Formula; Space group; System; Method; Remark; Highest phonon wavenumber at q = 0 (without LO–TO splitting) [cm^-1]; experiment
SnSi4C5; R3m; at 9 GPa; GFN1-xTB (tight binding); without LO-TO splitting; 929; -
cubic intermetallic Sc₂PtGa; Fm3̄m, cubic; -; PET-OMAD-S (machine-learned potential); without LO-TO splitting; 231; -
rock-salt HfN; Fm3̄m, cubic; -2.4% biaxial strain in the (001) plane; PET-OMat-S (machine-learned potential); without LO-TO splitting; 542; -
tetragonal barium tin oxide (BaSnO₂); P4mm, tetragonal; -; LDA; without LO-TO splitting; 335; -
rock-salt InN; Fm3̄m, cubic; on the lattice of ZrN; GGA-PBEsol; without LO-TO splitting; 339; InN (F-43m): highest zone-centre phonon = 457 cm⁻¹ (film, Raman scattering)
monoclinic PtNi₃GeSi₃; Pm, monoclinic; -; GGA-PBE; without LO-TO splitting; 388; -
C; -; 2D sheet, -1% uniaxial strain in its plane, at right angles to a shortest lattice vector; LCBOP (force field); without LO-TO splitting; 1588; -
tetragonal sodium copper selenide (NaCuSe); P4/nmm, tetragonal; -2.4% uniaxial strain along [110]; RPBE; without LO-TO splitting; 194; -
tetragonal ScH₂F; P4/mmm, tetragonal; -; r²SCAN; without LO-TO splitting; 1493; -
BaCaTi2O6; I-42m; on the lattice of SrCaTi2O6; SevenNet-0 (machine-learned potential); without LO-TO splitting; 798; -
monoclinic GaIn₂BSb₄; Pm, monoclinic; -; PET-OMat-S (machine-learned potential); without LO-TO splitting; 482; -
orthorhombic ordered Si₀.₅Ge₀.₅; Pmma, orthorhombic; -3% biaxial strain in the (100) plane, other dimensions held; PET-OMAD-S (machine-learned potential); without LO-TO splitting; 513; Si0.5Ge0.5 (diamond-type random alloy, Fd-3m): highest zone-centre phonon = 490 cm⁻¹ (film, 300 K, Raman scattering)